| Compound | Symmetry | Case | lab value | Method | Remark | Result |
|---|---|---|---|---|---|---|
| Ti3C2 | R-3m | - | - | DFT-PBEsol | - | room-temperature resistivity 17.2 μΩ-cm |
| MgRh5 | Cmmm | - | - | DFT-HSE06 | - | volume per atom 13.9 Å³ per atom |
| ZrO2 | Pnma | - | ZrO2 (P21/c): band gap 5.5 eV | DFT-HSE06 | - | calculated VBM–CBM gap 5.82 eV |
| ZrMgSb | P4/nmm | - | - | DFT-r2SCAN | - | electronic density of states near the Fermi level (within about 0.2 eV) 0.287 states/eV per atom; polarization-averaged intraband plasma energy 2.981 eV; in-plane Drude plasma frequency 3.622 eV; c-axis Drude plasma frequency 0.656 eV; orientationally averaged ρλ figure of merit 33.75 10⁻¹⁶ Ω m²; in-plane ρ0 × λ (⊥ c) 22.86 10⁻¹⁶ Ω m² |
| NbAlO4 | Cmmm | under uniaxial strain of -3% in the [100] direction | - | DFT-PBEsol | without LO-TO splitting | ω_max(Γ) 887 1/cm |
| ordered Sc0.8Al0.2N | I4/m | - | - | DFT-PBEsol | doubtful: the gap is so narrow that the bands may be inverted | electron band mass 0.25 m_e |
| InGa3AsBi3 | Amm2 | (001) plane strained biaxially by +1%, remaining dimensions unchanged | - | DFT-r2SCAN | without LO-TO splitting | ω_max(Γ) 207 1/cm |
| LiHSe | Ama2 | - | - | PBE0 | without LO-TO splitting | ω_max(Γ) 2403 1/cm |
| Cu2GeCl6 | R-3 | keeping the Cu2SnCl6 lattice | - | HSE06+D3 | - | calculated Eg (direct) 2.064 eV |
| BeO | P63/m | at a pressure of 3 GPa | BeO (bromellite (wurtzite type), P63mc) at ambient pressure: refractive index 1.719 (at 589 nm); BeO (wurtzite, P63mc) at ambient pressure: exciton binding energy 175 meV | HSE06+BSE | - | binding energy E_bind of the lowest momentum-direct exciton 0.809 eV; E_opt (first bright exciton) 7.610 eV; 589 nm refractive index with excitonic contributions included 1.683 |
| NbHf2Se2Te4 | P3m1 | under uniaxial strain of +0.5% in the [11-20] direction | - | DFT (LDA) | - | volume per atom 25.4 Å³ per atom |
| Ru5Ag2 | I4/mmm | - | - | MACE-MPA-0 (machine-learned potential) | - | K0 179 GPa |
| MoWTiSi6 | Fmm2 | - | - | PET-MAD-S 1.6 (machine-learned potential) | - | minimum optical phonon frequency ω_min at the Γ point (imaginary modes negative) 149.5 1/cm |
| ordered Ga0.25In0.75As | P-3m1 | - | - | SevenNet-l3i5 (machine-learned potential) | - | minimum optical phonon frequency ω_min at the Γ point (imaginary modes negative) 30.49 1/cm |
| ordered Cs0.5Rb1.5S | P-4m2 | - | - | DFT-PBEsol | - | K0 17 GPa |
| HgYAuGa | F-43m | on the lattice of MgYAuGa | - | DFT-HSE06 | - | calculated VBM–CBM gap 0.00 eV |